Simulation summary

Within HSE06@PBE, Sr2BiNbO6 [I4/m] (lattice fixed to that of Ba2BiNbO6) is found to have a calculated E_g of 3.59 eV.
NiPtAl5 [R3m] was studied in AM05, where its calculated E_g equals 0.00 eV.
Within HSE06@PBE, InGa4AlN6 [P3m1] is found to have a calculated E_g of 2.00 eV.
Within HSE06@PBE, MgPbS2 [Pmmn] (+2% uniaxial deformation along [100]) is found to have a calculated E_g of 1.77 eV.
AlN [Fm-3m] (+2% uniaxial strain along [111], other dimensions held) was studied in GW (G0W0@PBE), where its calculated E_g equals 5.59 eV. Experimentally, unstrained AlN (hexagonal) has a band gap of 6.2 eV (300 K, direct).
Within r2SCAN0, MnBi2Te4 [R-3m] is found to have a calculated E_g of 1.51 eV. Measurements on it find a band gap of 0.17 eV (single crystal, 30 K, infrared interband onset).
In3AlAs4 [P3m1] was studied in DFT (PBE), where its calculated E_g equals 0.00 eV.
Within HSE06@PBE, BaZnF4 [R-3m] (under 15 GPa) is found to have a calculated E_g of 6.95 eV.